DFT-PBEsol predicts that LiMgVO<sub>4</sub> [Cmcm, No. 63] has a calculated band gap E<sub>g</sub> of 3.42 eV. Experiment gives it a band gap of 3.43 eV (powder, UV-Vis diffuse reflectance).
DFT-HSE06 predicts that Mg<sub>3</sub>Sb<sub>2</sub> [P-3m1, No. 164] (cell and ions relaxed in r2SCAN+rVV10) has a calculated E<sub>g</sub>^dir of 1.82 eV.
optB86b-vdW gives bcc V a unit-cell edge length a of 2.972 Å. In the lab, it shows a = 3.024 Å (bcc).
DFT-HSE06 predicts that rhodochrosite (MnCO3) [R-3c] has an aggregate shear modulus of 46.3 GPa, a polycrystalline elastic modulus E of 121 GPa, a Poisson coefficient ν in the isotropic approximation of 0.311, a single-crystal elastic constant C11 of 211 GPa, a single-crystal elastic constant C12 of 89.7 GPa and a single-crystal elastic constant C13 of 70.0 GPa. Experiment gives it a C11 of 224 GPa (Brillouin scattering), a C12 of 93 GPa (Brillouin scattering) and a C13 of 76 GPa (Brillouin scattering).
DFT-r2SCAN gives scheelite-type HfGeO<sub>4</sub> a volume of 10.3 Å^3/atom. Experiment gives it a volume of 10.34 Å³/atom (diffraction).
vdW-DF2 gives LaIr<sub>3</sub> [R-3m, No. 166] a net spin moment of 0.00 Bohr magnetons per atom.
DFT (LDA) gives chalcopyrite ZnGeP<sub>2</sub> [I-42d, No. 122] an electronic part of the relative permittivity (ε<sub>el</sub>) of 12.3. Measurements on ZnGeP2 (I-42d) find an electronic permittivity of 10.07 (chalcopyrite).
DFT-PBEsol gives RbH<sub>2</sub>PO<sub>4</sub> [I-42d, No. 122] an enthalpy of formation of -1.92 eV/atom. When it is measured, the formation enthalpy is -1562.9 kJ/mol (298 K).
DFT-PBE predicts that Cr<sub>2</sub>(SO<sub>4</sub>)<sub>3</sub> [R-3, No. 148] has an enthalpy of formation of -1.48 eV/atom. In the lab, Cr2(SO4)3 (R-3) shows a formation enthalpy of -3025 kJ/mol (298 K).
r2SCANh predicts that Cs2HfF6 [P-3m1] (remark: without LO-TO splitting) has a highest-frequency Γ mode without LO–TO splitting of 587 1/cm.
MS2 predicts that rock-salt NaBr [Fm-3m] has a volume of 25.9 Å^3/atom. In experiments on NaBr (Fm-3m), the volume is 26.65 Å³/atom (305 K, diffraction).
optB86b-vdW predicts that rock-salt YSb has an enthalpy of formation of -1.23 eV/atom. Experimentally, it has a formation enthalpy of -249.3 kJ/mol (powder, high-temperature direct synthesis calorimetry).
BEEF-vdW predicts that KAl<sub>3</sub>(SO<sub>4</sub>)<sub>2</sub>(OH)<sub>6</sub> [R-3m, No. 166] has a longitudinal sound velocity of 6.33 km/s, a transverse speed of sound of 3.99 km/s and a Debye temperature of 587 K.
rev-vdW-DF2 gives tetragonal BaTiO<sub>3</sub> [P4mm, No. 99] a volume of 12.9 Å^3/atom. In experiments on it, the volume is 12.86 Å³/atom (diffraction).
revTPSS gives B2 ScCu a unit-cell edge length a of 3.218 Å. Experimentally, it has a = 3.257 Å (experimental lattice constant quoted from earlier work).
DFT (LDA) predicts that α-NbO<sub>2</sub> [I4<sub>1</sub>/a, No. 88] has a B<sub>0</sub> of 236 GPa. In the lab, it shows a bulk modulus of 235 GPa.
r2SCAN+D4 predicts that RhSi [P2<sub>1</sub>/c, No. 14] has an enthalpy of formation of -0.85 eV/atom. In experiments on RhSi (P213), the formation enthalpy is -122.17 kJ/mol.
revPBE predicts that orthorhombic CaGeO<sub>3</sub> perovskite has a single-crystal elastic constant C33 of 276 GPa, a single-crystal elastic constant C44 of 104 GPa and a single-crystal elastic constant C66 of 123 GPa.
revTPSS gives double perovskite La<sub>2</sub>MgTiO<sub>6</sub> a volume of 12.2 Å^3/atom. Measurements on it find a volume of 12.10 Å³/atom (diffraction).
B3LYP gives RbCuZrS<sub>3</sub> [Cmcm, No. 63] an enthalpy of formation of -1.48 eV/atom.
DFT-r2SCAN gives KAg<sub>11</sub>V<sub>4</sub>O<sub>16</sub> [Pbca, No. 61] an energy of cohesion of 4.38 eV/atom.
revTPSS gives cerussite (PbCO3) [Pnma] a volume of 13.6 Å^3/atom. Experiment gives PbCO3 (Pnma) a volume of 13.50 Å³/atom (diffraction).
BLYP predicts that fcc Ca [Fm-3m] has a net spin moment of 0.00 Bohr magnetons per atom.
vdW-DF2 predicts that Ag<sub>2</sub>MoI<sub>4</sub>O<sub>14</sub> [C2/c, No. 15] has a volume of 16.4 Å^3/atom. When it is measured, the volume is 14.80 Å³/atom (293 K, diffraction).
LAK predicts that A15 Cr<sub>3</sub>Ir has an enthalpy of formation of -0.01 eV/atom.
LAK gives V<sub>5</sub>Ge<sub>3</sub> [I4/mcm, No. 140] a spin contribution to the V magnetic moment of 1.53 μ_B.
vdW-DF3-opt2 predicts that α-Rh<sub>2</sub>O<sub>3</sub> has a unit-cell edge length a of 5.153 Å and a unit-cell edge length c of 13.859 Å. Experimentally, it has a = 5.108, c = 13.81 Å (powder).
optB88-vdW predicts that H<sub>3</sub>PO<sub>4</sub> [P2<sub>1</sub>/c, No. 14] has a unit-cell edge length a of 5.734 Å, a lattice constant b of 4.793 Å, a unit-cell edge length c of 11.456 Å and a unit-cell angle β of 94.82 deg.
RPBE gives Cu<sub>3</sub>CdTi<sub>4</sub>O<sub>12</sub> [Im-3, No. 204] a spin contribution to the Cu magnetic moment of 0.56 μ_B.
DFT-PBEsol gives La<sub>5</sub>Si<sub>3</sub> [I4/mcm, No. 140] a spin contribution to the La magnetic moment of 0.00 μ_B.
r2SCAN+rVV10 predicts that Ti<sub>2</sub>SnC MAX phase [P6<sub>3</sub>/mmc, No. 194] has a B<sub>0</sub> of 151 GPa. Measurements on it find a bulk modulus of 152 GPa (211 MAX phase, hexagonal, powder, 300 K, high-pressure synchrotron XRD in DAC).
rev-vdW-DF2 gives Pt [Fm-3m] a spin contribution to the Pt magnetic moment of 0.00 μ_B.